Within r2SCAN+D4, 1T-tantalum(IV) telluride in P3̄m1 (spin polarization neglected) is found to have a mean atomic volume of 27.8 Å^3/atom. Experiment gives TaTe2 (C2/m) a volume of 26.32 Å³/atom (diffraction).

Ti2Te in Pnma (no spin) was studied in r²SCAN, where its mean atomic volume equals 19.1 Å^3/atom.

Within HSE06, GaSiO3 in I41/a is found to have a computed band-gap energy of 4.42 eV.

Within r2SCAN with independent particles and HSE06's gap, at 589 nm, SrCu₂GeS₄ in P3₂21 (gap: HSE06, wavelength: 589, thickness: 500) is found to have a refractive index at 589 nm (for photon energies below the direct gap) of 2.67 and an optical birefringence at λ = 589 nm (provided ħω is below the direct bandgap) of 0.014.

the (010) Sr₂Sc₂O₅ surface in Ima2 was studied in r2SCAN+rVV10, where its E_surf equals 1.38 J/m2.

Bi₂(SO₃)₃ in P2₁/c was studied in HSE06, where its net magnetization equals 0.00 μ_B/atom.

Within r²SCAN, neutral V_Si in two-layer pseudowollastonite (monocalcium silicate) is found to have a total magnetic moment difference (cell with one vacancy minus perfect cell) of 2 Bohr magnetons.

Within r²SCAN, Hf₆FeAl₂ in P6̄2m is found to have a mean atomic volume of 19.5 Å^3/atom.

Within r²SCAN, ZnSn3Nb2O9 in Cm is found to have a high-frequency dielectric constant ε∞ (r2SCAN) of 5.51.

Sc₂MgGa₂ in P4/mbm was studied in r²SCAN, where its average energy of a set of vacancies equals 1.65 eV.

Within r²SCAN, manganese diphosphide in Pnnm is found to have a formation enthalpy of -0.40 eV per atom.

the (100) CuAu-ordered InGaP₂ surface in P4̄m2 was studied in r2SCAN+rVV10 (remark: from the mean of two faces 0.3 eV apart), where its depth of the conduction band minimum below the vacuum level in semilocal DFT equals 3.98 eV and its ionisation potential from a semi-local functional equals 5.37 eV.

Within r2SCAN, against HSE06's band edges, Naᵢ in zinc metasilicate in Ibam (remark: relaxed again into space group Pbca, with a volume 21% smaller than its try's) is found to have a donor ionization energy of 0.47 eV and a distance of the deepest charge transition level from the closer band edge of 0.47 eV.

Within HSE06, ZrSeS in P2₁/m is found to have a computed band-gap energy of 1.29 eV. Experimentally, ZrSeS (P-3m1) has a band gap of 1.46 eV (single crystal, n-type, approximate).

BiInS₂ in R3̄m was studied in r²SCAN, where its mean atomic volume equals 26.2 Å^3/atom.

Ca₃In₂Br₈ in R3̄m was studied in r2SCAN+rVV10, where its formation enthalpy equals -1.79 eV per atom.

Sn₅Te₇ in C2/m was studied in PBEsol, where its B0 equals 36 GPa.

Within r2SCAN+rVV10, LiPrP in P6₃/mmc (remark: 4f moments left out) is found to have a net magnetization of 0.19 μ_B/atom.

the (101̄1) Chevrel phase LiMo₆Se₈ surface in R3̄ was studied in the study of adsorption in HSE06 (starting from r2SCAN's structures), where its energy of hydrogen adsorption with the Heyd–Scuseria–Ernzerhof (HSE06) functional equals -0.03 eV, its OH adsorption energy (HSE06) equals 0.356 eV and its atomic hydrogen adsorption energy minus OH adsorption energy with the HSE06 hybrid functional equals -0.39 eV.

Ga4Te5S in Pmm2 was studied in r2SCAN+rVV10, where its shear modulus of elasticity equals 19 GPa and its modulus of elasticity equals 47 GPa.

calcite-type AlBO3 in R-3c was studied in r²SCAN, where its self-trapping energy for holes equals 0.622 eV and its STH level depth equals 1.91 eV.

Within r2SCANh, Ga₃₆PN₃₅ in P3m1 is found to have a computed band-gap energy of 2.72 eV.

Ce₂Ni₂Zn in Immm was studied in r2SCAN+rVV10, where its B0 equals 79 GPa.

ZrCuSiAs-type LaZnAsO in P4/nmm (gap: HSE06, wavelength: 589, thickness: 500) was studied in r2SCAN with independent particles and HSE06's gap, where absorption reaches 1 per μm (remark: 1.21 eV above the gap), where its optical absorption edge taken at α = 1 μm⁻¹ equals 2.53 eV.

Within r²SCAN, Fe₄CoGa in P4/mmm is found to have a maximum local magnetic moment of 2.92 Bohr magnetons, a spontaneous magnetization of 1.99 T, an absolute DOS spin polarization at EF of 43 % and an energy gain of the FM state over the most stable alternative spin configuration of 8 meV per magnetic atom.

NaAg₄F₅ in I4/m was studied in r²SCAN, where its high-frequency dielectric constant ε∞ (r2SCAN) equals 4.29.

Within HSE06 with spin-orbit coupling, As₄Te₅Se in Cm is found to have a computed band-gap energy of 0.40 eV.

the (0001) Sr₃GaN₃ surface in P6₃/m was studied in r²SCAN, where its E_surf equals 0.60 J/m2.

Ba₄Dy₂Cu₆NiO₁₅ in Cmmm was studied in r²SCAN, where its shear modulus of elasticity equals 56 GPa and its modulus of elasticity equals 146 GPa.

The (111) surface of AuZnAl in F-43m was studied in the study of adsorption in HSE06 (starting from r2SCAN's structures), where its COOH adsorption energy (HSE06) equals -0.92 eV.

Within HSE06, Sr₁₆Y₇AlTa₈O₄₈ in I4/m is found to have a computed band-gap energy of 5.35 eV.

silver tetrathiophosphate in Pmn2₁ was studied in r²SCAN, where its shear modulus of elasticity equals 11 GPa and its modulus of elasticity equals 32 GPa.